When the (11-20) facet of Pt2AuCu in P63/mmc, No. 194 (4.1 Å film) is calculated with PBEsol, the specific surface energy is 2.03 J m-2.

Measurements on undoped BaZrO3 (perovskite, Pm-3m) find a band gap of 5.0 eV (powder, optical spectroscopy). We ran HSE06 on a Ca-on-Zr substitution in barium zirconate in I4/mcm, No. 140 (12.5% Ca) and found that its computed maximum bandgap in the neighbourhood of the Fermi energy is 4.307 eV, its computed gap between the highest occupied and lowest unoccupied levels is 0.000 eV, its total spin moment per cell is 2 μ_B and its maximum site-projected spin moment is 0.246 μ_B.

When a Bi-on-Si substitution (9-fold site) in hexagonal ScRuSi (1 in 9) is calculated with r2SCAN, the substitution energy is 1.84 eV.

We ran optB86b-vdW on Mg5Rh4Ga2 in P-1, No. 2 (remark: doubtful: it includes the strain energy of another functional's geometry) and found that its formation energy per atom is -0.50 eV per atom.

When the (0001) surface of Ru2Co in P-3m1 (6.3 Å film) is calculated with PBEsol+SOC, the density of states within about 0.2 eV of the Fermi energy is 1.224 states/eV per atom, the maximum site-projected spin moment is 0.780 μ_B and the largest single-atom μ_orb (magnitude) is 0.042 μ_B.

When the (110) facet of InGaSb2 in Pmn21, No. 31 (8.7 Å film) is calculated with LDA (remark: doubtful: it includes the strain energy of another functional's geometry), the specific surface energy is 0.68 J m-2.

We ran PBEsol on the (101) facet of Ti3GaN in P4/mbm, No. 127 (13.5 Å film) and found that its specific surface energy is 2.49 J m-2.

We ran HSEsol on neutral Zn on the Cd site in a sheet of CdZn2Se3 (36-atom cell) and found that its ionization potential (IP) is 6.65 eV.

We ran HSE06 on the (001) facet of Rb2TlBr3 in Immm, No. 71 (21.5 Å film) and found that its computed Eg is 4.38 eV.

We ran r2SCAN+SOC on neutral Y on the Pd site (next to 8 Pd and 4 Y) in Y2Pd5Ag in I4/mmm, No. 139 (32-atom cell, from the pure elements) (remark: doubtful: it includes the strain energy of another functional's geometry) and found that its energy of formation is 1.64 eV.

We ran r2SCAN+rVV10 on the (100) surface of NiCu2Al in I-4m2 (3.6 Å film) and found that its specific surface energy is 2.14 J m-2.

When substitutional Bi in body-centered cubic sodium (1 in 32) is calculated with HSE06 (remark: doubtful: the k-mesh, or the interpolation on it, may be too coarse), the density of states within about 0.4 eV of the Fermi energy is 0.442 states/eV per atom.